Hf4CN3 [Cmmm] was studied in LDA, where its D(E) averaged from about 0.2 eV below to about 0.2 eV above E_F equals 0.246 states/eV per atom.
Within PBEsol, Sn3In5Cu3Sb [Amm2] (uniaxial [010] strain of -0.8%) is found to have a longest In–X distance (X = first-shell neighbor) of 3.589 Å and a ⟨ε_⊥⟩ of 0.362 %.
ReW2NbSe8 [P3m1] was studied in PBE+D3(BJ), where its D(E) averaged from about 0.4 eV below to about 0.4 eV above E_F equals 0.383 states/eV per atom, its spin polarization near the Fermi level equals 11.63 % and its largest atomic spin magnetic moment equals 0.461 μ_B.
A sheet of SnAsSe was studied in PBEsol, where its ionization potential equals 5.8 eV.
Mo2WNbS8 [P3m1] was studied in r²SCAN+rVV10 (remark: doubtful: it includes the strain energy of another functional's geometry), where its E_form equals -1.1 eV/atom.
Within PBEsol, NbVO4 [Cmmm] (uniaxial [100] strain of -1.5%) is found to have a D(E) averaged from about 0.2 eV below to about 0.2 eV above E_F of 0.626 states/eV per atom, a spin polarization near the Fermi level of 84.61 %, a largest atomic spin magnetic moment of 1.510 μ_B, an E(ε) − E(0) of 3.929 meV atom⁻¹ and a stress along the uniaxial loading direction (positive for tension) of -6.779 GPa.
Within PET-OMAD-S (machine-learned potential), ZnHgSnTe3 [P3m1] (remark: without LO-TO splitting) is found to have a highest optical phonon frequency at Γ of 174 cm-1.
Ga2MgGeN4 [I-4] was studied in PBEsol, where its E_form equals -0.6 eV/atom.
Within r2SCAN, a 2D slab of Sb2STe2 (biaxially strained in plane by +2.4%) is found to have a mean nearest-neighbor separation of 2.688 Å, a geometric thickness (center to center of the outermost atoms) of 7.011 Å, a shortest center-to-vertex distance in the S coordination polyhedron of 2.448 Å and a longest S–X distance (X = first-shell neighbor) of 2.448 Å.
Within SevenNet-l3i5 (machine-learned potential), SnSiO3 [Cm] is found to have an arithmetic mean of the Voigt and Reuss shear moduli of 32.09 GPa, a Hill Young's modulus E_H of 76.64 GPa, a Poisson's ratio from the Hill-averaged bulk and shear moduli of 0.194, a polycrystalline longitudinal sound velocity of 4.238 km/s, a S-wave velocity of the polycrystalline material of 2.611 km/s and a Debye temperature (elastic) of 358.0 K.
Mo2TiTa [P2/m] (with the lattice vectors of TaWMo2) was studied in PBE, where its mean nearest-neighbor separation equals 2.754 Å and its avg. NN distance at the Ti site (8 neighbors) equals 2.771 Å.
alpha-tin [Fd-3m] (under an applied pressure of 0.5 GPa) was studied in r2SCAN, where its D(E) averaged from about 0.2 eV below to about 0.2 eV above E_F equals 0.028 states/eV per atom.
Within r2SCAN, ZrHfSi2O8 [P2] is found to have a volume of 11 A^3/atom.
Within LDA, CuSrPbO3 [Imm2] is found to have a D(E) averaged from about 0.2 eV below to about 0.2 eV above E_F of 0.123 states/eV per atom.
Within r²SCAN+D3(BJ), antifluorite potassium telluride (+6.75% [001]/[110] shear strain) (remark: doubtful) is found to have a hole effective mass (harmonic mean over directions) of 2.325 m₀.
Within rigid-ion Morse (force field), TiO2 [P3121] is found to have a volume of 19 A^3/atom. As measured, TiO2 (P42/mnm) has a volume of 10.40 Å³/atom (diffraction).